Computed values

## thortveitite-type cadmium pyroarsenate in C2/m, (001)-plane biaxial strain: -0.75%
PET-MAD-S 1.6 (machine-learned potential) results
volume: 14 Å³/atom
experiment: unstrained Cd2As2O7 (C2/m): volume = 13.55 Å³/atom (293 K, diffraction)

## MoPtS4 in P-3m1, +1% uniaxial strain along [0001]
PBE+D3(BJ) results
mean transverse strain: -0.083 %

## La2PbTiO6 in R-3, +3.6% biaxial strain in the (0001) plane
GGA-PBE results
lattice constant a: 6.350 Å
lattice constant c: 13.99 Å
density: 6.412 g/cm³
mean distance to the nearest neighbour: 2.169 Å
shortest distance from Pb to its first shell of neighbours: 2.622 Å
longest distance from Pb to its first shell of neighbours: 2.622 Å

## KLaHf2O6 in Amm2
MACE-MPA-0 (machine-learned potential) results
volume: 14 Å³/atom

## CePd₂Si₂ in I4/mmm, (001)-plane biaxial strain: -2.4%
PET-OMat-S (machine-learned potential) results
energy relative to the unstrained cell: 8.945 meV/atom
mean in-plane stress, positive in tension: -3.512 GPa

## Nb₂CrSi₆ in C222
GGA-PBE results
volume: 14 Å³/atom

## h-tungsten trioxide in P6/mmm, external pressure of 15 GPa
GGA-PBEsol results
lattice constant a: 7.184 Å
lattice constant c: 3.723 Å
density: 6.941 g/cm³
mean distance to the nearest neighbour: 1.863 Å
shortest distance from O to its first shell of neighbours: 1.862 Å
longest distance from O to its first shell of neighbours: 1.865 Å
experiment: WO3 (P6/mmm) at ambient pressure: a = 7.298, c = 3.899 Å (diffraction); WO3 (monoclinic, P21/c) at ambient pressure: density = 7.2 g/cm³

## Li₃Ag₃Sn₂ in Pmm2, (001)-plane biaxial strain: +1%
GGA-PBEsol results
longest distance from Li to its first shell of neighbours: 3.025 Å
strain normal to the (001) plane: -0.887 %